Calculated properties

YInGa (space group P3m1) by HSE (remark: doubtful: it relaxed to a cell whose proportions differ from the given one's by over 8%) -> calculated energy band gap 0.0 eV
In2Ga2SSe3 (space group Pm), under biaxial strain of -3% in the (001) plane, other dimensions fixed by HSE06+D3(BJ) -> calculated energy band gap 1.8 eV
ordered Mo0.75W0.25S3 (space group P4) by rVV10 -> calculated energy band gap 0.8 eV
ScSb3SeTe5 (space group R3m) by B3LYP -> calculated energy band gap 0.8 eV
niningerite (magnesium sulfide) by GGA-PBEsol -> calculated energy band gap 2.7 eV
tungsten trioxide (WO3) (space group Pbcm), -1.5% uniaxial strain parallel to [100] by HSE -> calculated energy band gap 2.7 eV; vs observed: unstrained WO3 (monoclinic, P21/c): band gap = 2.8 eV
ZrAg2In (space group F-43m) by HSE -> calculated energy band gap 0.0 eV
MgZn2S3 (space group P3m1), cell parameters taken from MgZn2Se3 by GLLB-SC -> calculated energy band gap 3.3 eV
ordered In0.5Ga0.5P (space group Cm) by evGW0@PBEsol -> calculated energy band gap 1.8 eV; vs observed: In0.5Ga0.5P (alloy, F-43m): band gap = 1.9 eV (295 K)
RhCu3 (space group Pmm2) by HISS -> calculated energy band gap 0.0 eV
TiRh3 (space group Pm-3m) by HSE -> calculated energy band gap 0.0 eV; vs observed: band gap = 0 eV (a metal, no gap)
ScAgZrS4 (space group Imma) by HSE -> calculated energy band gap 1.4 eV
Ni2Pt2Al (space group C2/m) by LDA+SOC -> calculated energy band gap 0.0 eV
Ag3Si (space group Pmm2) by r²SCAN -> calculated energy band gap 0.0 eV
Ti5Cu3 (space group P4/mmm) by GGA-PBEsol -> calculated energy band gap 0.0 eV
MgYGaGe2 (space group P3m1) by HSE -> calculated energy band gap 0.0 eV